Simulation summary

SrTi2SnO6 [Fm-3m] by MACE-MPA-0 (machine-learned potential) -> heat of formation -2.83 eV/atom
BiScO3 [R3c] by DFT-LDA (remark: doubtful: it includes the strain energy of another functional's geometry) -> heat of formation -2.82 eV/atom
Mo3WS8 [Pmm2] by r2SCAN+rVV10 -> density 5.572 g/cc, mean nearest-neighbor separation 2.404 Å, a 3.174 Å, b-axis lattice constant 12.43 Å, cell length c 5.499 Å, mean distance between the sulfur site and the 3 closest atoms 2.405 Å
AlBN2 [P-4m2], +2% biaxial strain in the (110) plane by GGA-PBEsol -> hole effective mass m_h* harmonically averaged over directions 0.680 m_0, strain energy per atom 8.552 meV per atom, average in-plane stress (tensile positive) 8.462 GPa
Sb2Te2S [R3m] by PBE+D3(BJ) -> computed direct band gap 0.440 eV
cupric oxide [P42/mmc], +1% uniaxial strain along [110] by PET-MAD-S 1.6 (machine-learned potential) (remark: without LO-TO splitting) -> ω_max(Γ) 544 cm^-1 [experiment: unstrained CuO (monoclinic (tenorite), C2/c): highest zone-centre phonon = 625 cm⁻¹ (powder, 300 K, Raman spectroscopy)]
α-PbO2-type germanium dioxide [Pbcn] by r²SCAN (remark: doubtful: it includes the strain energy of another functional's geometry) -> heat of formation -1.78 eV/atom [experiment: GeO2 (phase not stated): formation enthalpy = -580 kJ/mol (298 K)]
tantalum disulfide, freestanding sheet, -1.6% biaxial strain in its plane by GGA-PBE -> min. optical phonon freq. at Γ (imag. as negative) 224.6 cm^-1
Ni2PdPt [P4mm] by DFT-LDA -> total magnetic moment per atom 0.47 μB/atom
TiSi6C7 [R3m], +1.5% uniaxial strain along [0001] by GGA-PBEsol -> average transverse strain -0.183 %
hafnium silicate [Fmmm] by GGA-PBE -> computed direct band gap 4.309 eV
Ti2HfBa3O9 [Pmm2], +0.8% uniaxial strain along [010] by GGA-PBEsol -> effective mass of electrons 0.73 m_0
Co2NiSi6 [Immm] by PW91 -> atomic volume 13.1 Å^3/atom
Na2MoO4 [Fd-3m] by GGA-PBEsol -> atomic volume 13.4 Å^3/atom [experiment: volume = 13.50 Å³/atom (298 K, diffraction)]
wolframite-type scandium tantalate by GGA-PBE -> atomic volume 11.9 Å^3/atom
BaTaO3 [Pm-3m], +2% biaxial strain in the (111) plane, other dimensions held by r²SCAN -> density of states N(E) averaged over approximately E_F ± 0.2 eV 0.247 states/eV per atom, strain energy per atom 13.80 meV per atom, average in-plane stress (tensile positive) 8.085 GPa
Li4Br3Cl [Pm-3m], +1.12% shear strain between [001] and [110] by GW (G0W0 from PBE) -> computed band gap 7.40 eV
SnAl2BaO6 [P4/mmm] by LAK (remark: doubtful: it includes the strain energy of another functional's geometry) -> heat of formation -2.47 eV/atom
Zr4S7Se [R3m] by GGA-PBEsol (remark: doubtful: the gap is so narrow that the bands may be inverted) -> hole effective mass m_h* harmonically averaged over directions 0.457 m_0
Mo2MnFe [P4/mmm] by vdW-DF-C09 (remark: doubtful: it includes the strain energy of another functional's geometry) -> heat of formation 0.16 eV/atom
Dy5Co2Bi [I4/mcm] by GGA-PBE -> a 7.613 Å, cell length c 13.78 Å
TiZrHf2S8 [P2/m], +4.5% uniaxial strain along [010] by r2SCAN+rVV10 -> min. optical phonon freq. at Γ (imag. as negative) -67.44 cm^-1
AlGaIn2As4 [I-4] by PBE+D3(BJ) (remark: doubtful: it includes the strain energy of another functional's geometry) -> heat of formation -0.26 eV/atom
Ge3Si3N8 [P-6], -2% biaxial strain in the (0001) plane by GGA-PBE -> atomic volume 11.3 Å^3/atom